## cubic perovskite BaFeO3, -1.2% uniaxial deformation along [001]
DFT (LDA) results
magnetic moment: 0.70 Bohr magnetons per atom
experimental value: unstrained BaFeO3 (cubic perovskite, Pm-3m): saturation moment per atom 0.7 μB (powder, in a saturating field, magnetisation)

## rhombohedral ordered Sn0.5Si3.5Ge3C in #160, -1.6% isotropic strain within the (0001) plane
DFT-r2SCAN results
cell volume per atom: 18.7 Å³ per atom

## tetragonal YNbSe4 in #88, under 6 GPa
DFT-HSE06 results
cell volume per atom: 24.0 Å³ per atom

## Ga3Se2S in P3m1, at 3 GPa
rev-vdW-DF2 results
VRH shear modulus G: 28.90 GPa
VRH-averaged elastic modulus E: 73.25 GPa
C11: 115.0 GPa
C12: 36.24 GPa
C13: 26.83 GPa

## monoclinic C8H18As2O4 in #12
rVV10 results
E_f: -0.36 eV/atom

## Ta3Ge in I-4, +3% biaxial strain in the (001) plane, other dimensions held
DFT-r2SCAN results
mean distance to the closest neighbouring atom: 2.665 Å
minimum distance from Ge to its nearest neighbors: 2.656 Å
distance from germanium to the furthest atom in its first coordination sphere: 2.982 Å

## lime (CaO), -2.4% isotropic strain within the (110) plane
DFT-HSE06 results
cell volume per atom: 13.3 Å³ per atom
experimental value: unstrained CaO (Fm-3m): volume 13.95 Å³/atom (298 K, diffraction)

## Ru2AgNiAl4 in P4mm
DFT-PBEsol results
E_f: -0.54 eV/atom

## Mn2CoPb in F-43m
rSCAN results
average DOS within approximately ±0.2 eV of the Fermi level: 0.191 states/eV per atom
mean magnitude of the group velocity on the Fermi surface: 8.339 10⁵ m/s
spin polarization around the Fermi energy: 84.88 %
largest local spin magnetic moment μ_spin: 3.846 μB

## cubic ordered FeAl1.5Ga0.5 in #227
DFT-HSE06 results
E_f: 0.21 eV/atom

## Sn3Si2GeN8 in Cm, at 10 GPa
SCAN+rVV10 results
calculated minimum direct band gap: 1.825 eV

## hexagonal Y2TiCu6 in #191
r²SCAN+D3(BJ)-ATM+SOC results
E_f: -0.07 eV/atom

## rhombohedral ordered Ga0.2In0.8As0.2P0.8 in #160
PET-OMat-S (machine-learned potential) results
lowest zone-center optical phonon frequency (negative if imaginary): 37.49 1/cm

## TiP-type HfAs in #194
mBEEF results
reflectance (589 nm): 53.42 %
RI at 589 nm: 2.764
extinction coefficient at 589 nm: 3.093
RI at 193 nm: 1.857
extinction coefficient at 193 nm: 2.536

## orthorhombic InB6N4As3 in #44, -2.4% isotropic strain within the (010) plane
DFT-r2SCAN results
cell volume per atom: 9.9 Å³ per atom

## hexagonal TiSiC2 in #186, +0.75% uniaxial deformation along [11-20]
DFT-r2SCAN results
average Poisson strain: -0.174 %

## trigonal W5MoN6 in #156, +2% isotropic strain within the (0001) plane
DFT-HSE06 results
calculated bandgap: 0.00 eV

## trigonal Mg3Zn3Se5Te in #156
DFT-PBEsol results
cell volume per atom: 25.2 Å³ per atom

## chloranil (C6Cl4O2), under 4.5 GPa
HSE06+D3(BJ) results
remark: without LO-TO splitting
ω_max(Γ): 1788 1/cm
experimental value: C6Cl4O2 (P21/c) at ambient pressure: highest zone-centre phonon 1690 cm⁻¹ (powder, FTIR absorption)

## monoclinic ordered In4Al0.5Ga0.5P3Bi2 in #5
PET-OMAD-S (machine-learned potential) results
remark: without LO-TO splitting
ω_max(Γ): 351 1/cm

## rhombohedral CdPb4S4Se in #160, constrained to the MgPb4S4Se lattice
TPSS results
harmonic mean of the directional hole effective masses: 0.244 m0

## trigonal CoAu2NiIn in #156, constrained to the CoAu2AgIn lattice
PBEsol+DMFT results
maximum long-time d-shell magnetic moment in the paramagnetic phase: 1.403 μB
max. instantaneous d moment: 1.762 μB
quasi-particle mass in units of the bare band mass: 5.145

## cubic Pt7Cu in #225
PET-OMat-S (machine-learned potential) results
cell volume per atom: 15.2 Å³ per atom
experimental value: volume 14.77 Å³/atom (diffraction)

## monoclinic SnWSSe3 in #6
HISS+SOC results
calculated bandgap: 0.00 eV